Crystal; Symmetry; Case; Method; Remark; Result; observed
SnSi4C5; Imm2; at 4 GPa; DFT-PBEsol; -; volume 11.1 Å³/atom; -
WCo3; P63/mmc; on the lattice of WRu3; DFT-PBEsol; -; "mean nearest-neighbor separation 2.670 angstrom; mean distance d_avg of the 12 nearest atoms from the Co site 2.697 angstrom"; -
L12 Fe3Pd; Pm-3m; at 3 GPa; DFT-PBE; -; volume 12.7 Å³/atom; Fe3Pd (Pm-3m) at ambient pressure: volume 13.91 Å³/atom (diffraction)
Sn4Ge3Si3; Imm2; -0.75% uniaxial strain along [001]; PET-OMAD-S (machine-learned potential); -; volume 26.2 Å³/atom; -
rhombohedral O₂SnZn; R3̄m; at 12 GPa; DFT-HSE06; -; computed band-gap energy 0.00 eV; -
trigonal AgLiSn₂; P3̄m1; at 1 GPa; CHGNet 0.3.0 (machine-learned potential); -; volume 23.0 Å³/atom; -
tetragonal O₆RuSr₂Ti; I4/m; -; SevenNet-0 (machine-learned potential); without LO-TO splitting; maximum zone-center phonon frequency (no LO-TO splitting) 727 1/cm; -
orthorhombic AlGaPSb; Pmm2; -; DFT-PBEsol; doubtful: the gap is so narrow that the bands may be inverted; electron band mass 0.15 mₑ; -